First-principles data

At the DFT (PBEsol) level, InNi5 (Cmmm, No. 65) shows a volume of 11.8 Å³/atom.

At the EAM (force field) level, Ag8Pd (I4/mmm, No. 139) shows a volume of 16.8 Å³/atom.

According to DFT (PBEsol), FOV (P41212, No. 92) has a volume of 10.7 Å³/atom.

At the DFT (PBEsol) level, Be3O4Zn (I-42m, No. 121) shows a volume of 7.9 Å³/atom.

According to r2SCAN+SOC, SrAgAl6 (P4/mmm) has a volume of 20.7 Å³/atom.

At the r2SCAN+rVV10 level, Ba3Mg2 (P4/mmm, No. 123) shows a volume of 46.0 Å³/atom.

At the DFT (PBEsol) level, Ga2InRh8Ti2Zn3 (I4/mmm, No. 139) shows a volume of 13.8 Å³/atom.

At the r2SCAN+rVV10 level, BiGeSbTe4 (C2/m, No. 12) shows a volume of 31.9 Å³/atom.

At the DFT (PBEsol) level, CoFeSi2Sr (I-4m2, No. 119) shows a volume of 16.1 Å³/atom.

According to DFT (r2SCAN), Ti4Fe3Ir (P4/mmm) (remark: doubtful) has a volume of 13.6 Å³/atom.

According to SevenNet-l3i5 (machine-learned potential), Au8Cu6GaIn (Cmmm, No. 65) (remark: doubtful: it relaxed to a cell whose proportions differ from the given one's by over 8%) has a volume of 15.9 Å³/atom.

According to DFT (r2SCAN), AgGaInLa (F-43m, No. 216) has a volume of 23.2 Å³/atom.

According to PET-MAD-S 1.6 (machine-learned potential), Zr2Se (P63/mmc) has a volume of 22.1 Å³/atom. Measurements on Zr2Se (Pnnm) find a volume of 19.91 Å³/atom (diffraction).

According to DFT (PBEsol), Ni8W (I4/mmm, No. 139) has a volume of 10.9 Å³/atom.

According to PET-OMAD-S (machine-learned potential), Cu4RuY5 (P4/mmm, No. 123) has a volume of 19.9 Å³/atom.

At the DFT (r2SCAN) level, Ag2Au4CdLi2 (C2/m, No. 12) shows a volume of 17.0 Å³/atom.